Simulation summary

Q: What does r²SCAN give for SrPd₂Si₂ (space group I4/mmm, tetragonal)?
A: The length of lattice vector a is 4.308 Å, the unit-cell parameter c is 9.979 Å, the mass density is 6.396 g cm⁻³, the ⟨d_NN⟩ is 2.643 Å and the minimum interatomic distance is 2.479 Å.
Measurements on SrPd2Si2 (I4/mmm) find a = 4.31 Å.

Q: What does DFT-LDA give for neutral Al on the Ga site in MnGaAlO₄ (space group Cmcm, orthorhombic) (28-atom cell) (remark: not the ground state)?
A: The total spin magnetic moment of the cell is 20 μB and the maximum atom-resolved spin moment is 4.459 μB.

Q: What does HLE17 give for F-site O in NiRhF₆ (space group R3̄, rhombohedral) (16.7% O) (remark: doubtful: a missing or small moment may come from starting with too little spin, or none)?
A: The total spin magnetic moment of the cell is 2.005 μB.

Q: What does DD-RSH-CAM give for Hg-site Cu in Hg₃AsS₄Br (space group P6₃mc, hexagonal) (1 in 12)?
A: The theoretical HOMO-LUMO energy gap ΔE_HL is 2.639 eV, the total spin magnetic moment of the cell is 1 μB and the maximum atom-resolved spin moment is 0.831 μB.

Task: estimate the r²SCAN result for BaPb3SeS3 (space group I4/mmm).
Answer: ΔE_f -1.1 eV atom⁻¹

Q: What does GGA-PBEsol give for B₁₀N₈AsP (space group C222, orthorhombic)?
A: The V/N is 7 Å3/atom.

Task: estimate the TM result for Ru₃CuAl₂ (space group P3̄m1, trigonal).
Answer: D(E) averaged from about 0.2 eV below to about 0.2 eV above E_F 1.073 states/eV per atom

Task: estimate the r²SCAN result for Hg₂B₂₃P₁₀As₁₀Sb₅ (space group P1, triclinic) (close pair).
Answer: energy change ΔE on forming the pair from isolated defects -1.928 eV

Task: estimate the HSE result for NbW3Mo2 (space group P4/mmm) (remark: doubtful: it includes the strain energy of another functional's geometry).
Answer: ΔE_f -0.1 eV atom⁻¹

Q: What does GGA-PBEsol give for a (101̄0)-oriented surface of Mg₃TiRh₄ (space group R3̄m, rhombohedral) (6.3 Å film)?
A: The surface formation energy is 2.1 J m-2.

Q: What does mBEEF give for Mg7CuSi4 (space group P-1) (close pair)?
A: The D(E) averaged from about 0.4 eV below to about 0.4 eV above E_F is 0.243 states/eV per atom.

Task: estimate the rVV10 result for a 2D sheet of WMoS₃Se (space group Pmc2₁, orthorhombic) (2 layers) (remark: doubtful).
Answer: ionization energy 5.8 eV